DFT results

Within PBEsol, Ge2TiV [Pmm2, no. 25] (+3% (100) biaxial strain) is found to have a volume of 15.3 Å³ per atom.
BaNbO6PbTa [F-43m, no. 216] was studied in rSCAN, where its density of states within about 0.2 eV of the Fermi level equals 0.329 states/eV per atom.
rutile manganese(IV) oxide was studied in BEEF-vdW, where its net magnetic moment equals 0.00 μB per atom.
Fe2In3 [P-3m1] (+2% biaxial strain in the (0001) plane, other dimensions held) was studied in PBEsol+DMFT, where its largest lasting moment of a d shell in the paramagnet equals 1.885 μB, its largest instantaneous moment of a d shell equals 2.338 μB and its mass enhancement of the quasiparticles equals 5.097.
Within LMBJ, Tl2TeO4 [I4/mmm] is found to have a mean electron effective mass of 1.08 electron masses.
CoRh5 [P-3m1, no. 164] was studied in rVV10, where its lowest optical phonon at the zone centre (negative if imaginary) equals 68.66 cm⁻¹.
Within HSE12, CrTa2 [I4/mmm, no. 139] is found to have a calculated band gap of 0.00 eV.
As2S3 [P-1] was studied in rev-vdW-DF2, where its volume equals 24.3 Å³ per atom. Experimentally, As2S3 (P-1) has a volume of 24.42 Å³/atom (diffraction).
Within HSE06, zinc-blende Si0.5Ge0.5 (+2% [001] uniaxial strain, lateral dimensions fixed) is found to have a calculated smallest direct gap of 2.278 eV, a hole mass (harmonic mean over directions) of 0.162 m_e, an energy relative to the unstrained cell of 4.297 meV/atom and a uniaxial stress, positive in tension of 2.966 GPa.
Within r²SCAN, BaGeNa2SSe3 [Cmc2_1, no. 36] is found to have a volume of 26.9 Å³ per atom.
F7Mn3Tl [Imma, no. 74] was studied in PBE+U, where its formation energy equals -2.75 eV per atom.
OSc2Y2 [P4/mmm, no. 123] (under 4 GPa) was studied in MACE-MPA-0 (machine-learned potential), where its volume equals 20.9 Å³ per atom.
C6H6O4 [P21] (at 1 GPa) was studied in rVV10, where its mean electron effective mass equals 2.18 electron masses.
Within MACE-MPA-0+D3(BJ) (machine-learned potential), BaHfO8Sb2 [C2/m, no. 12] (+1.5% (001) biaxial strain) is found to have a volume of 17.6 Å³ per atom.
RbKHgSb [P63mc] was studied in LAK (remark: doubtful: it includes the strain energy of another functional's geometry), where its formation energy equals -0.29 eV per atom.
CaCl6Pd [R-3m, no. 166] was studied in r2SCAN+D3(BJ), where its calculated smallest direct gap equals 1.198 eV.